First-principles data

Q: What does DFT (PBEsol) give for the Pd-Cu-Sn compound Pd2CuSn (space group I4/mmm) (-4.5% equibiaxial strain in (010), other strain components zero) (remark: without LO-TO splitting)?
A: The highest phonon wavenumber at q = 0 (without LO–TO splitting) is 249 cm⁻¹.

Q: What does r2SCAN meta-GGA give for In4N2PAs (space group Pmm2) (remark: without LO-TO splitting)?
A: The highest phonon wavenumber at q = 0 (without LO–TO splitting) is 484 cm⁻¹.

Q: What does r2SCAN meta-GGA give for CaAg2Ge2 (calcium silver germanide) (space group I4/mmm) (-1% uniaxial strain parallel to [110]) (remark: without LO-TO splitting)?
A: The highest phonon wavenumber at q = 0 (without LO–TO splitting) is 258 cm⁻¹.

Q: What does r2SCAN meta-GGA give for CaNiSi2 (calcium nickel silicide) (space group R-3m) (remark: without LO-TO splitting)?
A: The highest phonon wavenumber at q = 0 (without LO–TO splitting) is 339 cm⁻¹.

Q: What does DFT (PBEsol) give for TaTiGe2 (tantalum titanium germanide) (space group P2/m) (remark: without LO-TO splitting)?
A: The highest phonon wavenumber at q = 0 (without LO–TO splitting) is 295 cm⁻¹.

Q: What does PET-OMat-S (machine-learned potential) give for ScZrRuCo (space group P4mm) (remark: without LO-TO splitting)?
A: The highest phonon wavenumber at q = 0 (without LO–TO splitting) is 297 cm⁻¹.

Measurements on Sn (diamond cubic (alpha-Sn), Fd-3m) find a highest zone-centre phonon of 198 cm⁻¹ (film, 300 K, Raman spectroscopy).
Task: estimate the DFT-LDA result for α-tin (under biaxial strain of +0.5% in the (110) plane) (remark: without LO-TO splitting).
Answer: highest phonon wavenumber at q = 0 (without LO–TO splitting) 192 cm⁻¹

Q: What does DFT-LDA give for K3AuI2 (space group I4/mmm) (remark: without LO-TO splitting)?
A: The highest phonon wavenumber at q = 0 (without LO–TO splitting) is 135 cm⁻¹.

Q: What does PET-OMat-S (machine-learned potential) give for La3PdAl3Si2 (lanthanum palladium aluminum silicide) (space group P-62m) (remark: without LO-TO splitting)?
A: The highest phonon wavenumber at q = 0 (without LO–TO splitting) is 272 cm⁻¹.

Task: estimate the DFT (PBEsol) result for Cd4MgS5 (cadmium magnesium sulfide) (space group I-4m2) (remark: without LO-TO splitting).
Answer: highest phonon wavenumber at q = 0 (without LO–TO splitting) 357 cm⁻¹

Task: estimate the DFT (PBEsol) result for Cu2GaAlO2Se2 (space group C2) (remark: without LO-TO splitting).
Answer: highest phonon wavenumber at q = 0 (without LO–TO splitting) 691 cm⁻¹

Q: What does HSE06 hybrid DFT give for TaAu (space group P4/mmm) (remark: without LO-TO splitting)?
A: The highest phonon wavenumber at q = 0 (without LO–TO splitting) is 146 cm⁻¹.